Computed values

Task: estimate the PBEsol result for VCoSi (F-43m) (remark: without LO-TO splitting).
Answer: ω_max(Γ) 374 cm-1

Task: estimate the PBEsol result for rhombohedral K5Cl4I (R-3m).
Answer: directionally averaged hole effective mass (harmonic mean) 1.161 m0, G_Hill 9.14 GPa, Hill-averaged Young's modulus 23.24 GPa, elastic constant C11 28.56 GPa and elastic constant C12 9.47 GPa

Task: estimate the HSE06@PBE result for rhombohedral InAlO3 (R32) (-4.5% equibiaxial strain in (0001)).
Answer: computed energy band gap 4.67 eV

Task: estimate the PBEsol result for a two-dimensional crystal of vanadium(III) oxybromide (biaxial in-plane strain ε = +1%).
Answer: workfunction 5.00 eV

Q: What does PBE give for trigonal Al4HfC4 (P-3m1)?
A: The mass density is 5.224 g/cm³, the average nearest-neighbor distance is 2.044 Å, the cell parameter a is 3.338 Å, the c is 22.03 Å and the average of the 6 shortest interatomic distances from the Hf site is 2.355 Å.

Q: What does GFN1-xTB (tight binding) give for trigonal SnGe7 (P3m1)?
A: The volume per atom is 25.2 A^3/atom.

Q: What does SevenNet-0 (machine-learned potential) give for rhombohedral KNbS3 (R3m)?
A: The softest optical mode frequency at q = 0 (negative if unstable) is 70.39 cm-1.

In the lab, Ag3AsS3 (R3c) shows a volume of 20.98 Å³/atom (diffraction).
Task: estimate the PBEsol result for proustite silver thioarsenite.
Answer: volume per atom 20.5 A^3/atom